Calculated properties

## Ca$_{23}$Ge$_4$VO$_{32}$ (#65)
HSE06 results
volume: 13.7 Å³ per atom

## YAlTeO6 (P312)
r2SCAN results
volume: 11.9 Å³ per atom

## Nd$_3$S$_2$I$_5$ (#62)
r²SCAN+rVV10 results
volume: 32.5 Å³ per atom

## ullmannite-type BiIrSe
r²SCAN+rVV10 results
volume: 21.1 Å³ per atom

## Nb$_3$Ni$_2$ (#139)
r²SCAN+rVV10 results
volume: 15.0 Å³ per atom

## Zr$_6$Sb$_2$N (#12)
r2SCAN results
volume: 20.4 Å³ per atom

## Zr$_2$Ru$_5$SiB$_2$ (#127)
r2SCAN results
volume: 13.1 Å³ per atom

## Ca$_{16}$Bi$_{31}$ScO$_{64}$ (#8)
r²SCAN+rVV10 results
volume: 16.8 Å³ per atom

## Li3ScI6 (C2)
r²SCAN+rVV10 results
volume: 31.4 Å³ per atom

## cubic zirconium oxide sulfide
r²SCAN+rVV10 results
volume: 15.5 Å³ per atom
lab value: volume = 15.40 Å³/atom (diffraction)

## Zr$_2$Fe$_3$Al (#194)
r2SCAN results
volume: 15.3 Å³ per atom

## Ag$_{32}$N (#221), treated as non-magnetic
r2SCAN results
volume: 17.1 Å³ per atom

## La$_3$Co$_2$Al$_3$ (#63)
r2SCAN results
volume: 22.0 Å³ per atom

## AgCdSb (#216)
r2SCAN results
volume: 24.1 Å³ per atom

## ScPtGa (#62)
r2SCAN results
volume: 17.3 Å³ per atom

## AgCuZnSnTe$_4$ (#82)
r²SCAN+rVV10 results
volume: 29.9 Å³ per atom

## rhombohedral TcGa31Sb8As24 (No. 160)
r²SCANh results
volume: 24.0 Å³ per atom

## Rh$_7$Bi$_4$S$_4$ (#12)
r²SCAN+rVV10 results
volume: 19.0 Å³ per atom

## Ga4Al4Zr32CN24 (P-6m2), no spin
r2SCAN results
volume: 14.0 Å³ per atom

## PbS$_3$ (#11)
optB86b-vdW results
volume: 25.3 Å³ per atom

## ThSnSe (#129), treated as non-magnetic
r²SCAN+rVV10 results
volume: 26.3 Å³ per atom

## ordered Cd$_{0.125}$Zn$_{0.875}$O (#8)
r2SCAN results
volume: 12.3 Å³ per atom

## eulytite-type bismuth orthogermanate
r²SCANh results
volume: 15.4 Å³ per atom
lab value: volume = 15.22 Å³/atom (diffraction)

## TlGe3SbTe5 (Cm)
r²SCAN+rVV10 results
volume: 29.7 Å³ per atom

## Zn$_8$Al$_{15}$RhO$_{32}$ (#166)
r²SCANh results
volume: 9.4 Å³ per atom

## PbSn$_3$Te$_4$ (#221)
HSEsol results
volume: 31.7 Å³ per atom

## CsCl-type OsAl
r2SCAN results
volume: 13.5 Å³ per atom

## Nb$_2$PdBe$_3$ (#194)
r2SCAN results
volume: 12.6 Å³ per atom

## Zr6CO (R32)
r2SCAN results
volume: 18.6 Å³ per atom

## Ba6Mn5O16 (Cmce)
r²SCAN+U results
volume: 14.0 Å³ per atom
lab value: volume = 13.88 Å³/atom (diffraction)

## Cu6SnGe (Pmm2)
r2SCAN results
volume: 13.2 Å³ per atom

## YHf15N8 (Imm2)
r2SCAN results
volume: 15.6 Å³ per atom